Computed values

Task: estimate the SevenNet-l3i5+D3(BJ) (machine-learned potential) result for La2Ti2O7 (Cmc21) (-1% biaxial strain in the (010) plane).
Answer: V/N 12.5 Å^3/atom
In experiments on unstrained La2Ti2O7 (P21), the volume is 12.65 Å³/atom (diffraction).

Q: What does SevenNet-0 (machine-learned potential) give for InGaO3 (R-3c)?
A: The V/N is 11.3 Å^3/atom.
Measurements on InGaO3 (P63/mmc) find a volume of 11.42 Å³/atom (diffraction).